First-principles data

rhombohedral Hf4N3 in #160 by r2SCAN → volume 13.2 A^3/atom
TiIrGe in Pnma by r2SCAN → volume 15.2 A^3/atom
V2GaC in P63/mmc by r2SCAN → volume 11.8 A^3/atom
cubic perovskite BaNbO3 in Pm-3m by PBEsol → volume 13.5 A^3/atom; vs measured: volume 13.18 Å³/atom (diffraction)
NaOCN in R3m by r2SCAN → volume 13.9 A^3/atom; vs measured: volume 13.93 Å³/atom (diffraction)
Ta4FeGa in P4/mcc by r2SCAN → volume 16.4 A^3/atom
triclinic ScTi9N9 in #2 by r2SCAN → volume 10.1 A^3/atom
GaAlP2 in P-4m2 by r²SCAN+rVV10 → volume 20.3 A^3/atom
monoclinic BeSnAsP in #9 by r2SCAN → volume 21.0 A^3/atom
tetragonal YMgSn2 in #121 by r2SCAN → volume 25.0 A^3/atom
orthorhombic V3C in #63 by r2SCAN → volume 10.7 A^3/atom
rock-salt barium oxide in #225 by r2SCAN → volume 21.3 A^3/atom
cubic In4Bi3Sb in #215 by r²SCAN+rVV10 → volume 37.0 A^3/atom
monoclinic Sc8ZrN6 in #12 by r2SCAN → volume 14.1 A^3/atom
cubic NaCa4B3N6 in #229 by r2SCAN → volume 13.4 A^3/atom
Sc3CuSi2 in Pnma by r2SCAN → volume 18.4 A^3/atom